DFT results

At the r2SCAN level, NaCuC2 [P4/mmm] shows a mean atomic volume of 17.0 Å³/atom.
According to PET-OMAD-S (machine-learned potential), hexagonal YHfB₄ [P6/mmm] (2 + 2 superlattice) has a mean atomic volume of 10.7 Å³/atom.
According to PBEsol, cubic CdO (cadmium(II) oxide) [Fm3̄m] has a mean atomic volume of 13.0 Å³/atom. In experiments on it, the volume is 12.94 Å³/atom (diffraction).
According to r2SCAN, tetragonal TaCu₅ [P4/mmm] has a mean atomic volume of 12.6 Å³/atom.
At the rigid-ion Morse (force field) level, monoclinic Sr₂Al₂O₅ [C2/m] shows a mean atomic volume of 12.7 Å³/atom.
According to EAM (force field), tetragonal PtCu [P4/nmm] has a mean atomic volume of 13.0 Å³/atom.
At the r²SCAN+rVV10 level, rhombohedral SnSi₁₃ [R3m] shows a mean atomic volume of 21.0 Å³/atom.
At the r²SCAN-L level, trigonal W₂MoSiC₄ [P3m1] shows a mean atomic volume of 12.2 Å³/atom.
According to PBEsol, wurtzite Si₀.₅Ge₀.₅ [P6₃mc] (-2.4% biaxial strain in the (0001) plane) has a mean atomic volume of 20.4 Å³/atom.
At the PET-OMat-S+D3(BJ) (machine-learned potential) level, orthorhombic Be₂SnZn₂Se₅ [Imm2] shows a mean atomic volume of 21.7 Å³/atom.
According to PBEsol, monoclinic Nb₂AlC [Cm] has a mean atomic volume of 14.3 Å³/atom.
According to PBEsol, tetragonal La₃Ga₂ [I4/mmm] has a mean atomic volume of 26.8 Å³/atom.
At the PET-OMat-S (machine-learned potential) level, rhombohedral perovskite LaCuO₃ (+1.2% uniaxial strain along [0001]) shows a mean atomic volume of 11.8 Å³/atom. Experiment gives unstrained LaCuO3 (R-3c) a volume of 11.54 Å³/atom (diffraction).
At the HSEsol level, cubic ordered Mg₀.₇₅Cd₀.₂₅S [P4̄3m] shows a mean atomic volume of 22.8 Å³/atom.
At the rVV10 level, VMoNbS6 [Cm] (+2% biaxial strain in the (001) plane) shows a mean atomic volume of 19.1 Å³/atom.
At the rigid-ion Morse (force field) level, tetragonal Sr₂SiO₄ (distrontium silicate) [I4/mmm] shows a mean atomic volume of 12.5 Å³/atom.